DFT results

orthorhombic ordered Si0.5Ge0.5 (Imm2, no. 44), -0.5% (001) biaxial strain; GGA-PBE; energy relative to the unstrained structure 0.529 meV atom⁻¹; average in-plane normal stress (+ tensile, − compressive) -0.716 GPa
rhombohedral chromium(III) selenide (R-3, no. 148); GGA-PBEsol; electronic DOS in a window of about ±0.2 eV centered on the Fermi energy 0.117 states/eV per atom; maximum site-projected spin moment 2.508 μB [experimental value: ordered moment = 2.6 μB (for Cr, 6.5 K, quoted from the magnetic structure study of Adachi et al.)]
monoclinic Li6TaNbO16 (C2, no. 5); GGA-PBE; ΔEf -1.42 eV/atom
AlBN2 (R3m), -2% biaxial strain in the (0001) plane; r²SCAN; computed Eg 3.52 eV
orthorhombic Li12Bi4SO11 (Amm2, no. 38); MACE-MPA-0 (machine-learned potential) (remark: without LO-TO splitting); highest-frequency Γ mode without LO–TO splitting 584 cm-1
orthorhombic TiTaSiGe (Pmm2, no. 25), +1.6% (010) biaxial strain; GGA-PBE; electronic DOS in a window of about ±0.2 eV centered on the Fermi energy 0.496 states/eV per atom
trigonal Zr10AlPb6Sn (P-31m, no. 162); TPSS; ΔEf -0.41 eV/atom
triclinic ordered Hf0.25Zr0.75O2 (P1, no. 1); MACE-MPA-0+D3(BJ) (machine-learned potential); lowest zone-centre optic mode frequency (negative when imaginary) 93.34 cm-1
Si2GeSn (Pmm2), +3% biaxial strain in the (001) plane, other dimensions held; LDA (remark: without LO-TO splitting); highest-frequency Γ mode without LO–TO splitting 412 cm-1
orthorhombic titanium orthosilicate (Cmmm, no. 65); HSE06; computed minimum direct band gap 2.731 eV
cubic iron (Im-3m, no. 229), initial structure: Fmmm; GGA-PBE; net spin moment 2.04 Bohr magnetons per atom [experimental value: saturation moment per atom = 2.22 μB (ground state)]
α-cesium antimony chloride (P-3m1, no. 164); HSE06@PBE; computed Eg 3.09 eV [experimental value: optical gap = 3.09 eV (powder)]
rhombohedral ordered TaS0.5Se1.5 (R3m, no. 160), +3% (0001) biaxial strain; PBE+D3(BJ); volume 21.6 Å^3/atom
CrB (Cmcm), +0.8% biaxial strain in the (001) plane; SevenNet-l3i5 (machine-learned potential); volume 8.5 Å^3/atom [experimental value: unstrained CrB (Cmcm): volume = 8.55 Å³/atom (diffraction)]
orthorhombic MnCoNi2 (Pmmm, no. 47), -2.4% (001) biaxial strain; LDA (remark: not the ground state); electronic DOS in a window of about ±0.2 eV centered on the Fermi energy 1.665 states/eV per atom; average band velocity magnitude at EF 1.942 10⁵ m/s; spin polarization near the Fermi level -17.72 %; maximum site-projected spin moment 0.936 μB
monoclinic Mg2GeSiO6 (Cc, no. 9); RPBE+D3; hole eff. mass (directional harmonic avg.) 2.408 m_e
trigonal GeBiSb3Se7 (P3m1, no. 156); GGA-PBE (remark: doubtful: the gap is so narrow that the bands may be crossed or inverted); computed minimum direct band gap 0.071 eV
tetragonal ordered Zr0.5Ti0.5O2 (P-4m2, no. 115), at 3 GPa; GGA-PBEsol; computed minimum direct band gap 2.433 eV [experimental value: Zr0.5Ti0.5O2 (alloy, Pbcn) at ambient pressure: band gap = 3.65 eV (diffuse reflectance at room temperature)]
LuCoGe2O7 (Cmme); r²SCAN; maximum site-projected spin moment 1.880 μB
CSnO4 (P21); GGA-PBE; crystal density 4.513 g/cm^3; ⟨dNN⟩ 1.594 Å; cell parameter a 4.973 Å; unit-cell edge length b 4.089 Å; cell length c 7.049 Å; lattice angle β of the conventional cell 90.95 °
CoPtCu6 (P-6m2); PET-OMat-S (machine-learned potential); lowest zone-centre optic mode frequency (negative when imaginary) 91.14 cm-1
CsCl-type MnRh; GGA-PBE; electronic DOS in a window of about ±0.2 eV centered on the Fermi energy 0.725 states/eV per atom; average band velocity magnitude at EF 4.418 10⁵ m/s; spin polarization near the Fermi level 74.38 %; maximum site-projected spin moment 3.341 μB [experimental value: MnRh (tetragonal CuAu (L1_0) type, P4/mmm): ordered moment = 2.3 μB (for Mn, 77 K, neutron diffraction)]
monoclinic SnAl5 (C2/m, no. 12); SevenNet-0 (machine-learned potential) (remark: doubtful: it relaxed to a cell whose proportions differ from the given one's by over 8%); compression modulus 52 GPa
trigonal CdZn3SeTe3 (P3m1, no. 156); r²SCAN; ΔEf -0.58 eV/atom